Formula  Symmetry  Case  expt.  Method  Remark  Result
SbSI  C2/m  -  -  r2SCAN+D3(BJ)  -  min. optical phonon freq. at Γ (imag. as negative) 25.55 cm-1
rhombohedral Ir₂CuAl₄  R3̄m  +2.25% shear, axes [11̄00] and [112̄0]  -  PET-OMAD-S (machine-learned potential)  -  energy difference ΔE with respect to the unstrained lattice 1.586 meV atom⁻¹; shear stress 1.519 GPa
rhombohedral SrCaZrPbO₆  R3  -  -  r2SCAN meta-GGA  -  G_VRH 65.71 GPa; Young's modulus (Voigt–Reuss–Hill average) 170.1 GPa; elastic stiffness coefficient c11 253.1 GPa; elastic stiffness coefficient c12 118.2 GPa; elastic stiffness coefficient c13 88.01 GPa; elastic stiffness coefficient c33 177.7 GPa
tetragonal SrLuSb  I4/mmm  -  -  HSE06 hybrid DFT  -  bulk modulus 44 GPa
orthorhombic SnSi₃O₈  Cmmm  in the unit cell of GeSi₃O₈  -  PBEsol0  -  calculated Eg 7.41 eV
cubic IrPTe  P2₁3  -  -  r2SCAN meta-GGA  -  bulk modulus 168 GPa
tetragonal MoNiAu₂  P4mm  -  -  PET-OMat-S (machine-learned potential)  -  min. optical phonon freq. at Γ (imag. as negative) 54.48 cm-1
rhombohedral Rb₂InBiI₆  R3̄  -2.4% isotropic strain within the (112̄0) plane  -  HSE06 hybrid DFT  -  calculated direct band gap 1.031 eV
tetragonal Au₂NiIn  I4/mmm  -  -  optB88-vdW  -  ΔEf -0.04 eV atom⁻¹
HfPd2P2  P-3m1  -  -  r2SCAN meta-GGA  -  ΔEf -0.83 eV atom⁻¹
trigonal PbCdSSe  P3m1  -  -  optB86b-vdW  doubtful  electron band mass 0.21 m_0
orthorhombic NiAl  Pmmn  -  NiAl (Pm-3m): shear modulus 71.5 GPa (polycrystal, 295 K); NiAl (B2, Pm-3m): Young's modulus 188 GPa (polycrystal, 298 K, stoichiometric); NiAl (Pm-3m): Poisson's ratio 0.307  DFT (PBEsol)  -  density of states N(E) averaged over approximately EF ± 0.2 eV 0.581 states/eV per atom; Fermi velocity averaged over the Fermi surface 4.431 10⁵ m/s; G_VRH 56.38 GPa; Young's modulus (Voigt–Reuss–Hill average) 150.8 GPa; Poisson's ratio (Voigt–Reuss–Hill average) 0.337; polycrystalline longitudinal elastic wave velocity vl 6.272 km/s